Computed values

Task: estimate the DFT-PBE result for Sn2AlTaO6 (space group P4/mmm) (remark: without LO-TO splitting).
Answer: maximum zone-center phonon frequency (no LO-TO splitting) 719 1/cm

Q: What does CHGNet 0.3.0+D3(BJ) (machine-learned potential) give for alpha-quartz silica?
A: The lowest optical-branch frequency at the BZ center (negative for an imaginary mode) is 114.2 1/cm.

Q: What does DFT (LDA) give for hexagonal AgBPb (space group P6₃/mmc)?
A: The E_form is 1.16 eV atom⁻¹.

Q: What does DFT-PBE give for monoclinic Ti₃TaO₈ (space group P2/m)?
A: The volume per atom is 11.1 Å³/atom.

Task: estimate the PET-MAD-S 1.6 (machine-learned potential) result for monoclinic Sn₃Si₂C₃ (space group Pm).
Answer: G_H 66.50 GPa and VRH Young's modulus 167.0 GPa

Task: estimate the PET-OMat-S (machine-learned potential) result for ε-FeSi-type nickel monosilicide ([001] axis strained uniaxially by -1.2%).
Answer: E_strained − E_unstrained 0.464 meV atom⁻¹ and uniaxial tensile stress (negative in compression) -1.118 GPa

Q: What does DFT-r2SCAN give for monoclinic TiSiO₄ (titanium orthosilicate) (space group P2) (remark: doubtful)?
A: The effective mass of electrons is 1.83 m0.

Q: What does DFT-PBE give for Si7C3 (space group R3m) (+1.5% biaxial strain in the (0001) plane)?
A: The DOS near E_F (about ±0.2 eV) is 0.188 states/eV per atom and the mean biaxial stress (tension positive) is 2.222 GPa.

Q: What does DFT-PBE give for WCrSe4 (space group P-6m2) (+3% shear strain between [1-100] and [0001])?
A: The calculated E_g^dir is 0.399 eV.

Task: estimate the PET-MAD-S 1.6 (machine-learned potential) result for HfZrN2 (space group P4/mmm) (-3% biaxial strain in the (001) plane, other dimensions held).
Answer: lowest optical-branch frequency at the BZ center (negative for an imaginary mode) 133.3 1/cm

Q: What does SCAN give for cubic TiSb (titanium monoantimonide) (space group F4̄3m) (remark: doubtful: it includes the strain energy of another functional's geometry)?
A: The E_form is 0.23 eV atom⁻¹.
Experiment gives TiSb (P63/mmc) a formation enthalpy of -127 kJ/mol (give or take 0.025, at 298 K, by direct synthesis calorimetry).

Task: estimate the MS2 result for trigonal Re₂SSe₂Te (space group P3m1) (remark: doubtful: it includes the strain energy of another functional's geometry).
Answer: E_form -0.03 eV atom⁻¹

Q: What does DFT-r2SCAN give for tetragonal CaMgNF (space group I4̄m2)?
A: The volume per atom is 13.4 Å³/atom.

Q: What does PET-MAD-S 1.6+D3(BJ) (machine-learned potential) give for trigonal WMoS₂Se₂ (space group P3m1)?
A: The volume per atom is 19.3 Å³/atom.

Q: What does AM05 give for rhombohedral CaLaSn₂O₆ (space group R32)?
A: The calculated VBM–CBM gap is 0.00 eV.

Q: What does DFT-PBEsol give for trigonal MnFe₂ (space group P3̄m1) ((101̄0) biaxial strain, ε = -1.5%)?
A: The DOS near E_F (about ±0.2 eV) is 1.261 states/eV per atom, the average Fermi velocity is 2.721 10⁵ m/s, the spin polarisation near the Fermi level is 50.20 % and the highest spin moment of any atom is 2.045 Bohr magnetons.

Q: What does optB86b-vdW give for CoNi2Si6 (space group Immm) (-1.5% biaxial strain in the (001) plane)?
A: The DOS near E_F (about ±0.2 eV) is 0.142 states/eV per atom.

Task: estimate the MEAM (force field) result for rhombohedral Fe₂CoNi₂ (space group R3̄m).
Answer: B_0 193 GPa

Task: estimate the DFT-PBE result for orthorhombic Ta₂S₅ (space group Pbam).
Answer: total energy with respect to the Pmm2 structure -57.79 meV atom⁻¹

Q: What does revPBE+D3(BJ) give for trigonal GaAlN₂ (space group P3m1) (+2.4% equibiaxial strain in (0001), other strain components zero)?
A: The effective mass of electrons is 0.23 m0.

Task: estimate the DFT-PBE result for orthorhombic distrontium silicide ((010) biaxial strain, ε = +1.5%).
Answer: first-shell Si bond distance (max.) 3.849 Å and ε_zz (z normal to the (010) plane) -1.047 %

Task: estimate the DFT (LDA) result for hexagonal K₃Cl₂I (space group P6̄m2) (P = 4 GPa).
Answer: volumetric strain -13.11 %

Q: What does DFT-PBEsol give for orthorhombic Mg₂Cd₂SeTe₃ (space group Fmm2) ((001) biaxial strain, ε = +1.6%) (remark: doubtful)?
A: The average high-frequency dielectric constant is 6.828 and the static refractive index n(0) averaged over directions is 2.613.

Task: estimate the r2SCAN+rVV10 result for an atomically thin sheet of AgPb₄O₄Cl.
Answer: electron affinity 2.74 eV